Computed values

Crystal & Space group & Case & Functional & Remark & Computed band gap [eV] & experiment \\
\hline
Ni3Ti-type TiPd3 & - & - & PBE & - & 0.0 & - \\
Ga3Sc2AlP3N3 & Cm & - & GW (G0W0 from PBE) & - & 2.3 & - \\
SnPtS2Te2 & - & sheet & LDA & - & 0.0 & - \\
CaInAl2As & P3m1 & - & PBE & - & 0.0 & - \\
hafnium titanate(100) slab & I-4m2 & 3.9 Å thick & PBE & - & 3.6 & HfTiO4 (orthorhombic, Pbcn): optical gap = 3.42 eV (film, annealed, indirect allowed transition, XPS Hf:Ti 0.38:0.62, optical absorption) \\
tantalum niobium carbide (TaNbC2) & P-3m1 & (10-10) face, 10.8 Å thick & PBE & - & 0.0 & - \\
Ag-Cu compound AgCu & - & (001) film, ≈9 Å thick, Ag → Ir substitution at the outermost Ag sites & PBEsol & - & 0.0 & - \\
In2AlP2As(11-20) slab & P3m1 & 8.3 Å thick & HSEsol & - & 2.0 & - \\
beryllium osmium silicide (BeOs2Si) & - & (110) film, roughly 8 angstroms thick, using the ordered phase's crystallographic axes, outermost beryllium atoms replaced by germanium & PBE & - & 0.0 & - \\
indium gallium sulfide (InGaS2) & R3m & sheet, 2L & r2SCAN+D4 & - & 1.9 & - \\
PdPtSe2S2 & P-1 & sheet, 1L & rev-vdW-DF2 & - & 1.2 & - \\
LaSH(100) slab & P4/nmm & 16.3 Å thick & HSE06@PBE & - & 1.4 & - \\
Ga3P2As(11-20) slab & P3m1 & 3.9 Å thick & HSE06@PBE & - & 2.4 & - \\
CdAl & R-3m & (10-10) surface, 4.3 Å film & PBE & - & 0.0 & - \\
tantalum ditelluride & - & sheet & r2SCAN & - & 0.0 & - \\
hexagonal diamond (carbon) & - & (0001) face, 10.4 Å thick hydrogen-passivated film & LDA & - & 2.5 & bulk C (phase not stated): band gap = 5.33 eV (insulating carbon (diamond)) \\
sphalerite-type cadmium selenide & - & - & HSE06 & - & 1.5 & band gap = 1.7 eV (sphalerite, 300 K, direct) \\
Mn-Fe-Pd-Ni compound MnFePdNi & P4mm & (110) face, 5.7 Å thick & optB88-vdW & - & 0.0 & - \\
titanium oxide (Ti3O2) & R-3c & (10-11) face, 4.2 Å thick & r2SCAN & - & 0.0 & - \\
Mo2As3P & Cm & - & PBEsol & - & 0.0 & - \\
zirconium titanate(100) slab & Pmn21 & 5.8 Å thick & HSE06 & - & 5.8 & bulk ZrTiO4 (alloy, Pbcn): band gap = 3.65 eV (diffuse reflectance at room temperature) \\
AlBP2 & P-4m2 & - & HSE06 & - & 1.4 & - \\
Nb-Al-Mo compound NbAlMo & P3m1 & (11-20) face, 6.8 Å thick & r2SCAN+SOC & - & 0.0 & - \\
HfSiO4 & I41/amd & - & PBE & - & 5.3 & HfSiO4 (amorphous): band gap = 6.0 eV \\
Mo3SSe4Te & Cm & sheet, 1L & PBE+D3(BJ) & - & 1.5 & - \\
sodium indium telluride (NaInTe2) & I4/mcm & - & HSE06@PBE & - & 1.3 & - \\
indium gallium arsenide (InGaAs2) & - & (100) film, approximately 12 Å in thickness, {11-20}-oriented with respect to the parent hexagonal axes & PBEsol+D3(BJ) & - & 0.9 & - \\
antifluorite sodium oxide & - & - & PBEsol & - & 1.9 & - \\
ZrNCl & R-3m & sheet, 2 layers & r2SCAN+D3(BJ) & - & 2.1 & bulk ZrNCl (R-3m): band gap = 3.0 eV \\
tetragonal thallium monoselenide(101) slab & - & 5.4 Å thick & PBE0@PBE & - & 2.2 & bulk TlSe (I4/mcm): band gap = 0.74 eV (298 K) \\
cubic CsO4Cl & - & - & PBE0@PBE & doubtful: the cell's symmetry or starting geometry may have kept it from a lower structure & 8.0 & - \\
MgZn5O6 & P31m & (10-10) surface, 9.9 Å film & HSE06@PBE & - & 3.2 & - \\